Calculated properties

When the lanthanum nickel boride LaNi12B6 (Cmc21, no. 36) is calculated with DFT (LDA), the V/N is 10 Å^3/atom. In the lab, it shows a volume of 10.37 Å³/atom (diffraction).